Calculated properties

[HSE] Mo2TiSi3 (space group Amm2, no. 38), uniaxially strained by +1.5% along [010], zero transverse strain (remark: without LO-TO splitting): maximum zone-center phonon frequency (no LO-TO splitting) = 404 1/cm
[r²SCAN] Ge3Si2 (space group Imm2, no. 44): cell volume per atom = 21.6 Å³/atom
[vdW-DF-C09] LaYAuPd (space group F-43m): density of states within about 0.2 eV of the Fermi energy = 0.821 states/eV per atom, Fermi-surface average of v_F = 4.460 10⁵ m/s
[r²SCAN+D3(BJ)] HfTeSe (space group C2/m, no. 12), at 6 GPa: density of states within about 0.2 eV of the Fermi energy = 0.124 states/eV per atom
[r²SCAN] Mo (space group Im-3m, no. 229): lattice constant a = 3.151 Å, density = 10.19 g/cm^3, mean nearest-neighbour distance = 2.729 Å, avg. distance from Mo to its 8 NNs = 2.729 Å [expt.: a = 3.15 Å, density = 10.2 g/cm³ (bc cubic, 293 K)]
[r²SCAN] W2MnRu (space group Fm-3m, no. 225) (remark: doubtful): Fermi-surface average of v_F = 2.945 10⁵ m/s
[HSE] SnSTe (space group I212121, no. 24), -2% [100] uniaxial strain: lowest optical phonon frequency at Γ (imaginary shown as negative) = 13.86 1/cm
[SOGGA11-X] Na2SeS (space group P63mc, no. 186): cell volume per atom = 24.3 Å³/atom
[PBEsol+SOC] FeIr3 (space group P4/mmm, no. 123): magnetization M = 0.00 Bohr magnetons per atom
[HSE] YAu5 (space group F-43m): density of states within about 0.2 eV of the Fermi energy = 0.515 states/eV per atom, VRH shear modulus G = 16.87 GPa, Young's modulus (Voigt–Reuss–Hill average) = 48.44 GPa, elastic stiffness constant C11 = 147.1 GPa, elastic stiffness constant C12 = 115.4 GPa, elastic stiffness constant C44 = 17.57 GPa
[r²SCAN] ZrNb2N3 (space group R32): lattice constant a = 5.253 Å, cell length c = 16.69 Å, density = 7.970 g/cm^3, mean nearest-neighbour distance = 2.214 Å
[HSE06+D3] 3R-ZnIn2S4, +1.5% biaxial (0001) strain at constant perpendicular cell length: calculated band gap = 1.18 eV [expt.: unstrained ZnIn2S4 (R3m): band gap = 2.99 eV (single crystal, 91 K, optical absorption)]
[mBEEF] Ta3Mo2Co (space group P4/mmm, no. 123): cell volume per atom = 15.4 Å³/atom
[HLE17] Sn3SeTe2 (space group P3m1, no. 156): calculated band gap = 0.38 eV
[r²SCAN] Hg3ZnS4 (space group R3m, no. 160) (remark: doubtful: the gap is so narrow that the bands may be inverted): harmonic mean of the directional hole effective masses = 0.087 mₑ
[DD-RSH-CAM] BiGaF6 (space group R-3, no. 148): calculated band gap = 9.17 eV